Simulation summary

TaNbTe4 (P1, triclinic) by PBEsol+DMFT at 600 K with a fixed double counting, paramagnetic => paramagnet's gap by DMFT 0.0 eV, mass enhancement by DMFT 1.00, electronic heat capacity coefficient γ by DMFT, per formula unit 5.9 mJ/(mol K²), largest instantaneous local moment along one axis by DMFT 1.75 μB, paramagnet's largest lasting local moment along one axis by DMFT 0.10 μB
PrCoB (P4/nmm, tetragonal) by r2SCAN+DMFT at 600 K with a fixed double counting, paramagnetic (remark: 4f levels left out; 4f moments left out) => paramagnet's gap by DMFT 0.0 eV, mass enhancement by DMFT 1.04, instantaneous local moment by DMFT 1.385 μB, lasting local moment by DMFT 0.05 μB
CoPd7 (I4/mmm, tetragonal) by r2SCAN+DMFT at 600 K with a fixed double counting, paramagnetic => paramagnet's gap by DMFT 0.0 eV, largest instantaneous local moment along one axis by DMFT 2.03 μB, lasting local moment by DMFT 1.92 μB
L21 Fe2TiAl by PBEsol+DMFT at 600 K with a fixed double counting, paramagnetic => paramagnet's gap by DMFT 0.0 eV, mass enhancement by DMFT 1.54, electronic heat capacity coefficient γ by DMFT, per formula unit 20.9 mJ/(mol K²), largest instantaneous local moment along one axis by DMFT 1.75 μB, lasting local moment by DMFT 0.46 μB
Tb2Cr2C3 (C2/m), j: 0.48, double counting: fixed, bands: r2scan, kelvin: 600 by r2SCAN+DMFT at 600 K with J = 0.48 eV and a fixed double counting, paramagnetic (remark: 4f levels left out; 4f moments left out) => paramagnet's gap by DMFT 0.0 eV, mass enhancement by DMFT 1.16, electronic heat capacity coefficient γ by DMFT, per formula unit 11.5 mJ/(mol K²), paramagnet's largest lasting local moment along one axis by DMFT 0.17 μB, largest instantaneous local moment along one axis by DMFT 1.771 μB
Ti2NbZn (I4/mmm, tetragonal) by PBEsol+DMFT at 600 K with a fixed double counting, paramagnetic => paramagnet's gap by DMFT 0.0 eV, mass enhancement by DMFT 1.19, electronic heat capacity coefficient γ by DMFT, per formula unit 13.5 mJ/(mol K²), largest instantaneous local moment along one axis by DMFT 1.76 μB, paramagnet's largest lasting local moment along one axis by DMFT 0.20 μB
Fe3Si2 (R-3m, rhombohedral) by r2SCAN+DMFT at 600 K with a fixed double counting, paramagnetic => paramagnet's gap by DMFT 0.0 eV, largest instantaneous local moment along one axis by DMFT 1.91 μB, paramagnet's largest lasting local moment along one axis by DMFT 0.90 μB
Fe5Co6Si (Immm, orthorhombic) by PBEsol+DMFT at 600 K with a fixed double counting, paramagnetic => paramagnet's gap by DMFT 0.0 eV, largest instantaneous local moment along one axis by DMFT 2.72 μB, paramagnet's largest lasting local moment along one axis by DMFT 2.49 μB
GdCo4Sn6 (I-42m) by r2SCAN+DMFT at 600 K with a fixed double counting, paramagnetic => paramagnet's gap by DMFT 0.0 eV, mass enhancement by DMFT 1.30, electronic heat capacity coefficient γ by DMFT, per formula unit 22.9 mJ/(mol K²), largest instantaneous local moment along one axis by DMFT 1.36 μB, paramagnet's largest lasting local moment along one axis by DMFT 0.14 μB
Ni5CoS8 (F-43m, cubic) by PBEsol+DMFT at 600 K with a fixed double counting, paramagnetic => paramagnet's gap by DMFT 0.0 eV, mass enhancement by DMFT 1.30, electronic heat capacity coefficient γ by DMFT, per formula unit 24.1 mJ/(mol K²), largest instantaneous local moment along one axis by DMFT 1.59 μB, paramagnet's largest lasting local moment along one axis by DMFT 0.40 μB
MnPt (P4/mmm), double counting: fixed, kelvin: 600 by r2SCAN+DMFT at 600 K with a fixed double counting, paramagnetic => paramagnet's gap by DMFT 0.0 eV, paramagnet's largest lasting local moment along one axis by DMFT 3.85 μB, largest instantaneous local moment along one axis by DMFT 3.97 μB [lab value: MnPt (P4/mmm): band gap 0 eV (metallic, no gap)]
Zr2Fe3Ga (P63/mmc) by r2SCAN+DMFT at 600 K with a fixed double counting, paramagnetic => paramagnet's gap by DMFT 0.0 eV, lasting local moment by DMFT 1.07 μB
CaFe6Ga6 (Immm, orthorhombic) by r2SCAN+DMFT at 600 K with a fixed double counting, paramagnetic => paramagnet's gap by DMFT 0.0 eV, largest instantaneous local moment along one axis by DMFT 2.26 μB, lasting local moment by DMFT 1.66 μB
Hf2CoAs (P2_1/m, monoclinic) by PBEsol+DMFT at 600 K with a fixed double counting, paramagnetic => paramagnet's gap by DMFT 0.0 eV, mass enhancement by DMFT 1.12, electronic heat capacity coefficient γ by DMFT, per formula unit 6.6 mJ/(mol K²), largest instantaneous local moment along one axis by DMFT 1.44 μB, paramagnet's largest lasting local moment along one axis by DMFT 0.11 μB
Ni5O6 (C2/m, monoclinic), double counting: following, bands: pbesol, kelvin: 600 by PBEsol+DMFT at 600 K with no U on the anions, paramagnetic => paramagnet's gap by DMFT 0.0 eV, paramagnet's largest lasting local moment along one axis by DMFT 1.66 μB, largest instantaneous local moment along one axis by DMFT 1.789 μB
Fe3NiSi (R-3m), double counting: fixed, bands: r2scan, kelvin: 600 by r2SCAN+DMFT at 600 K with a fixed double counting, paramagnetic => paramagnet's gap by DMFT 0.0 eV, paramagnet's largest lasting local moment along one axis by DMFT 2.29 μB, largest instantaneous local moment along one axis by DMFT 2.57 μB
Sc3Fe7B2 (R-3m, rhombohedral), u: 5.6, double counting: fixed, bands: pbesol, kelvin: 600 by PBEsol+DMFT at 600 K with U = 5.6 eV and a fixed double counting, paramagnetic => paramagnet's gap by DMFT 0.0 eV, mass enhancement by DMFT 2.15, electronic heat capacity coefficient γ by DMFT, per formula unit 119.1 mJ/(mol K²), paramagnet's largest lasting local moment along one axis by DMFT 0.99 μB, largest instantaneous local moment along one axis by DMFT 2.06 μB
Mn2SiB2 (Cmmm) by PBEsol+DMFT at 600 K with a fixed double counting, paramagnetic => paramagnet's gap by DMFT 0.0 eV, mass enhancement by DMFT 2.67, electronic heat capacity coefficient γ by DMFT, per formula unit 47.0 mJ/(mol K²), largest instantaneous local moment along one axis by DMFT 2.10 μB, lasting local moment by DMFT 0.98 μB
LiCo2Ni8 (C2/m) by r2SCAN+DMFT at 600 K with a fixed double counting, paramagnetic => paramagnet's gap by DMFT 0.0 eV, largest instantaneous local moment along one axis by DMFT 1.61 μB, paramagnet's largest lasting local moment along one axis by DMFT 0.90 μB
FeNiSb4 (P2/m, monoclinic) by r2SCAN+DMFT at 600 K with a fixed double counting, paramagnetic => paramagnet's gap by DMFT 0.0 eV, largest instantaneous local moment along one axis by DMFT 1.74 μB, paramagnet's largest lasting local moment along one axis by DMFT 0.68 μB
Mn2VGe (Fm-3m), j: 0.9, double counting: fixed, bands: r2scan, kelvin: 600 by r2SCAN+DMFT at 600 K with J = 0.9 eV and a fixed double counting, paramagnetic => paramagnet's gap by DMFT 0.0 eV, paramagnet's largest lasting local moment along one axis by DMFT 1.11 μB, largest instantaneous local moment along one axis by DMFT 2.39 μB
NbTe4 (P4/mcc) by r2SCAN+DMFT at 600 K with a fixed double counting, paramagnetic => paramagnet's gap by DMFT 0.0 eV, mass enhancement by DMFT 1.05, electronic heat capacity coefficient γ by DMFT, per formula unit 2.9 mJ/(mol K²), instantaneous local moment by DMFT 1.717 μB, lasting local moment by DMFT 0.06 μB [lab value: band gap 0 eV (metallic, no gap)]
Ca6FeSb2 (P-62m, hexagonal), u: 5.9, double counting: fixed, bands: pbesol, kelvin: 600 by PBEsol+DMFT at 600 K with U = 5.9 eV and a fixed double counting, paramagnetic => paramagnet's gap by DMFT 0.0 eV, paramagnet's largest lasting local moment along one axis by DMFT 2.46 μB, largest instantaneous local moment along one axis by DMFT 2.58 μB
HfFe3Co8Ga4 (R-3m, rhombohedral) by r2SCAN+DMFT at 600 K with a fixed double counting, paramagnetic => paramagnet's gap by DMFT 0.0 eV, largest instantaneous local moment along one axis by DMFT 2.84 μB, paramagnet's largest lasting local moment along one axis by DMFT 2.64 μB
Fe5Al4Si (P4/mmm) by r2SCAN+DMFT at 600 K with a fixed double counting, paramagnetic => paramagnet's gap by DMFT 0.0 eV, largest instantaneous local moment along one axis by DMFT 1.89 μB, lasting local moment by DMFT 1.11 μB
Ti4ZnSi7 (I-4m2, tetragonal) by r2SCAN+DMFT at 600 K with a fixed double counting, paramagnetic => paramagnet's gap by DMFT 0.0 eV, mass enhancement by DMFT 1.10, electronic heat capacity coefficient γ by DMFT, per formula unit 10.7 mJ/(mol K²), largest instantaneous local moment along one axis by DMFT 1.63 μB, paramagnet's largest lasting local moment along one axis by DMFT 0.10 μB
Ru3Al2Si4 (Cmcm), u: 7.2, j: 0.82, double counting: fixed, bands: pbesol, kelvin: 600 by PBEsol+DMFT at 600 K with U = 7.2 eV, J = 0.82 eV and a fixed double counting, paramagnetic => paramagnet's gap by DMFT 0.0 eV, mass enhancement by DMFT 1.11, electronic heat capacity coefficient γ by DMFT, per formula unit 5.9 mJ/(mol K²), paramagnet's largest lasting local moment along one axis by DMFT 0.04 μB, largest instantaneous local moment along one axis by DMFT 1.444 μB
Zr2Co5AlB2 (P4/mbm, tetragonal), double counting: fixed, bands: r2scan, kelvin: 600 by r2SCAN+DMFT at 600 K with a fixed double counting, paramagnetic => paramagnet's gap by DMFT 0.0 eV, mass enhancement by DMFT 1.30, electronic heat capacity coefficient γ by DMFT, per formula unit 15.8 mJ/(mol K²), lasting local moment by DMFT 0.14 μB, instantaneous local moment by DMFT 1.397 μB
Mn3Co4Ge (I4/mmm, tetragonal) by PBEsol+DMFT at 600 K with a fixed double counting, paramagnetic => paramagnet's gap by DMFT 0.0 eV, largest instantaneous local moment along one axis by DMFT 3.55 μB, paramagnet's largest lasting local moment along one axis by DMFT 3.36 μB
B2 VFe by PBEsol+DMFT at 600 K with a fixed double counting, paramagnetic => paramagnet's gap by DMFT 0.0 eV, mass enhancement by DMFT 2.20, electronic heat capacity coefficient γ by DMFT, per formula unit 31.3 mJ/(mol K²), largest instantaneous local moment along one axis by DMFT 1.94 μB, lasting local moment by DMFT 0.95 μB
MnCoAl2 (I4/mmm, tetragonal), double counting: fixed, bands: pbesol, kelvin: 600 by PBEsol+DMFT at 600 K with a fixed double counting, paramagnetic => paramagnet's gap by DMFT 0.0 eV, paramagnet's largest lasting local moment along one axis by DMFT 2.36 μB, largest instantaneous local moment along one axis by DMFT 2.77 μB
Fe9Ga (R-3m, rhombohedral), double counting: fixed, bands: pbesol, kelvin: 600 by PBEsol+DMFT at 600 K with a fixed double counting, paramagnetic => paramagnet's gap by DMFT 0.0 eV, paramagnet's largest lasting local moment along one axis by DMFT 2.23 μB, largest instantaneous local moment along one axis by DMFT 2.56 μB